Simulation summary

DFT (PBEsol) predicts that CdKMg3P3 (Pmm2) has a volume per atom of 23.4 Å^3/atom.
HISS predicts that Fe2TaTi5 (P-4m2) (remark: doubtful: it relaxed to a cell whose proportions differ from the given one's by over 8%) has a volume per atom of 14.9 Å^3/atom.
r²SCAN+rVV10 predicts that PbSnTi6 (Amm2) has a volume per atom of 17.9 Å^3/atom.
PET-OMat-S (machine-learned potential) gives Ge2MoVZr (Pmc21) a volume per atom of 16.4 Å^3/atom.
PET-OMat-S (machine-learned potential) predicts that AsCuHfSi (P4/nmm) has a volume per atom of 16.1 Å^3/atom.
DFT (r2SCAN) gives AsGe3V12 (Fm-3) a volume per atom of 13.3 Å^3/atom.
PET-OMat-S (machine-learned potential) predicts that TaMoN (P4/nmm) has a volume per atom of 12.5 Å^3/atom. In the lab, TaMoN (P4/nmm) shows a volume of 12.34 Å³/atom (diffraction).
DFT (PBEsol) gives FeMnSi2Y (I-4m2) a volume per atom of 14.9 Å^3/atom.
DFT (r2SCAN) predicts that GaSn2Y2 (C2/m) has a volume per atom of 25.5 Å^3/atom.
DFT (PBEsol) gives C2OTi4 (C2/m) a volume per atom of 11.1 Å^3/atom.
MACE-MPA-0 (machine-learned potential) predicts that O4S3Y4 (Amm2) has a volume per atom of 17.4 Å^3/atom.
DFT (r2SCAN) predicts that CaGaRuSr (Pm) has a volume per atom of 31.1 Å^3/atom.
DFT (r2SCAN) gives CuTaZn2 (Cmmm) a volume per atom of 14.1 Å^3/atom.
sX-LDA predicts that InSiTe3 (P-31m) has a volume per atom of 30.1 Å^3/atom.
DFT (r2SCAN) gives ordered CoGe1.5Si0.5 (Aem2) a volume per atom of 13.6 Å^3/atom.
DFT (PBEsol) predicts that CrMnRuAs (F-43m) (remark: doubtful) has a volume per atom of 12.6 Å^3/atom.
DFT (r2SCAN) predicts that CoHf8RhRu2 (I4/mmm) has a volume per atom of 18.3 Å^3/atom.
DFT (PBEsol) predicts that AlY2Zn2 (P4/mbm) has a volume per atom of 20.9 Å^3/atom.
DFT (r2SCAN) gives K4Si2As3P (Cm) a volume per atom of 29.0 Å^3/atom.
MACE-MPA-0 (machine-learned potential) predicts that CoFe2Mn3 (Cmm2) has a volume per atom of 11.0 Å^3/atom.
PET-MAD-S 1.6 (machine-learned potential) predicts that GeMoSi (I4mm) has a volume per atom of 14.1 Å^3/atom.
SevenNet-0 (machine-learned potential) gives BCCoZr (P4/nmm) a volume per atom of 10.8 Å^3/atom.
DFT (PBEsol) predicts that Ge3LaOs (I4mm) has a volume per atom of 19.7 Å^3/atom.
HSE12s gives Cu4Ni4Ru (I4/mmm) a volume per atom of 12.3 Å^3/atom.